First-principles data

compound  space group  system  theory  result  observed
Ta₂NbC₃(10-10) slab  P-3m1, No. 164  5.4 Å film  PET-OMAD-S (machine-learned potential)  surface energy 3.65 J/m²  -
ordered HgSe₀.₂₅Te₀.₅S₀.₂₅  Pm, No. 6  -  Stillinger-Weber (force field)  transverse speed of sound in a polycrystal 1.445 km/s; elastic Debye temperature 155.8 K  -
M-type YTaO₄(010) slab  -  11.1 Å film  PBE  surface energy 1.28 J/m²  -
TiNbGe₂Si₂(100) slab  C2, No. 5  4.3 Å film  PBE  work function 4.32 eV  -
Ni₃Cu₃Sn₂  Pmm2, No. 25  Zn_Cu defect (site 2 of 2), 1 in 12  r2SCAN  density of states within about 0.4 eV of the Fermi level 0.504 states/eV per atom  -
SnS₂(110) slab  I-42d, No. 122  7.6 Å film  PBE  ionization potential 6.05 eV  SnS2 (P-3m1): ionisation energy 6.44 eV (single crystal, 300 K, slight surface contamination, possible band bending, XPS)
SnHf2SiO8  P2  -  LDA  mean electron mass 1.53 electron masses  -
Mo₂Si₃C₅  Imm2, No. 44  -  r2SCAN+rVV10  calculated band gap 0.00 eV  -
Ga₂AlAs₂Sb(11-20) slab  P3m1, No. 156  4.1 Å film  PBEsol  surface energy 0.53 J/m²  -
BaZnOS  Cmcm, No. 63  -  r2SCAN  lattice constant a 3.954 Å; lattice constant b 12.90 Å; lattice constant c 6.125 Å  a = 3.962, b = 12.854, c = 6.117 Å (240 K, diffraction, on the paper's own axes)
LaYNb₂O₈  P2, No. 3  -  PBE  energy of formation -3.19 eV per atom  -
Na₃VO₄  I-42m, No. 121  Zr_V defect, 1 in 4  r2SCAN  net spin moment of the cell 1 μB; largest spin moment on one atom 0.195 μB  -
TaNbCN  R3m, No. 160  -  PBE  density of states within about 0.4 eV of the Fermi level 0.304 states/eV per atom  -
Co₃Al₂GeO₈  Imm2, No. 44  -  PBE  largest spin moment on one atom 2.481 μB  -
Tl₆Al₄Ga₂S₃Se₉  Cm, No. 8  -  PBE+D3(BJ)  density 5.869 g/cm³; mean distance to the nearest neighbour 2.547 Å; lattice constant a 6.727 Å; lattice constant b 11.65 Å; lattice constant c 16.46 Å; β of the conventional cell 90.03 °  -
Cd3Se2Te  P63mc  (10-10) surface, 3.8 Å film  HSE06@PBE  ionization potential 5.83 eV  -